First-principles data

Q: What does PBEsol+DMFT give for intermetallic NiAlGa [#38]?
A: The calculated bandgap is 0.00 eV.

Task: estimate the MACE-MPA-0 (machine-learned potential) result for the calcium iridium rhodium oxide CaIrRhO6 [#149] (keeping the BaIrRhO6 lattice) (remark: without LO-TO splitting).
Answer: highest-frequency Γ mode without LO–TO splitting 565 cm^-1

Q: What does DFT-PBEsol give for NaS2F2 [#12]?
A: The bulk elastic modulus is 29 GPa.

Q: What does DFT-PBEsol give for the iron silicide FeSi [#221] (under biaxial strain of +2% in the (111) plane)?
A: The min. optical phonon freq. at Γ (imag. as negative) is 277.5 cm^-1.

Task: estimate the DFT-PBEsol result for the francium cadmium chloride FrCdCl3 [#221].
Answer: electron effective mass m* 0.23 m0

Task: estimate the DFT (r2SCAN) result for ordered In0.4Ga0.6P0.8As0.2 [#44].
Answer: V/N 22.8 Å³/atom

Task: estimate the DFT (LDA) result for MgYNi2Bi2 [P-3m1].
Answer: DOS near EF (about ±0.2 eV) 0.450 states/eV per atom

Q: What does DFT (r2SCAN) give for the lanthanum gold zinc silicide La2AuZnSi2 [#187]?
A: The V/N is 23.2 Å³/atom.

Task: estimate the PET-OMat-S+D3(BJ) (machine-learned potential) result for ordered Cd0.75Zn0.25Te [#38] (-1.5% uniaxial deformation along [100]).
Answer: min. optical phonon freq. at Γ (imag. as negative) 17.44 cm^-1

Q: What does DFT (r2SCAN) give for InAlPSb [R3m] (-3.6% biaxial strain in the (0001) plane)?
A: The lattice parameter a is 4.076 Å, the cell length c is 21.60 Å, the ρ is 4.722 g/cm3, the mean nearest-neighbor separation is 2.524 Å, the minimum distance from Al to its nearest neighbors is 2.449 Å and the d_max from Al to its first coordination shell is 2.649 Å.

Task: estimate the DFT-PBEsol result for the cesium cadmium thallium chloride CsCdTlCl6 [#149] (under biaxial strain of -1.5% in the (0001) plane).
Answer: total (electronic + ionic) dielectric constant 7.3

Task: estimate the hybrid DFT (HSE06) result for intermetallic AlY2Sc [#123].
Answer: ΔEf -0.21 eV/atom

Task: estimate the DFT (r2SCAN) result for intermetallic CoPtAl2 [#26].
Answer: V/N 13.5 Å³/atom

Task: estimate the SevenNet-0 (machine-learned potential) result for Sc3GaN [Pm-3m].
Answer: ΔEf -1.24 eV/atom

Q: What does DFT (r2SCAN) give for TiIr [Pnma]?
A: The ΔEf is -0.87 eV/atom.

Task: estimate the SG4 result for delafossite AgAlO2 [#166] (sheared by +4.5% between the [0001] and [11-20] axes).
Answer: min. optical phonon freq. at Γ (imag. as negative) 94.95 cm^-1, mean high-frequency relative permittivity 5.976 and static refractive index n(0) averaged over directions 2.445

Task: estimate the hybrid DFT (HSE06) result for NiAu3In2 [P-3m1].
Answer: min. optical phonon freq. at Γ (imag. as negative) 13.80 cm^-1

Q: What does DFT (r2SCAN) give for the nickel oxide NiO [#166]?
A: The calculated bandgap is 2.30 eV.
When it is measured, the band gap is 3.5 eV (4 K, optical reflectivity).

Task: estimate the DFT-PBEsol result for CaCdSi2N4 [#82].
Answer: θD from elastic constants 580.1 K

Task: estimate the DFT-PBEsol result for MgNiO2 [Pmmm] (-4.5% uniaxial strain along [001]).
Answer: highest zone-center phonon frequency of the computed cell 657.9 cm^-1, largest atomic spin magnetic moment 1.258 μ_B, elastic strain energy 21.43 meV per atom and σ (uniaxial, tension positive) -18.17 GPa

Q: What does DFT (r2SCAN) give for scheelite-type BaWO4 [#88] (C2/c symmetry prior to optimization)?
A: The single-crystal elastic constant C33 is 85.33 GPa, the single-crystal elastic constant C44 is 28.39 GPa, the energy relative to the I41/a phase is 0.010 meV per atom, the isotropic Poisson ratio (VRH) is 0.319, the polycrystalline longitudinal elastic wave velocity vl is 3.946 km/s and the transverse elastic wave velocity in the polycrystal is 2.033 km/s.

Task: estimate the mBEEF result for ordered Mg0.2Zn0.8Te [#166] (remark: doubtful: it includes the strain energy of another functional's geometry).
Answer: ΔEf -0.27 eV/atom

Q: What does HSE12 give for L12 NbRh3 ((110) plane strained biaxially by +3%, remaining dimensions unchanged) (remark: without LO-TO splitting)?
A: The highest-frequency Γ mode without LO–TO splitting is 231 cm^-1.

Task: estimate the DFT (r2SCAN) result for PdNi2Al [P4/mmm] (at 5 GPa).
Answer: ΔV/V -2.422 %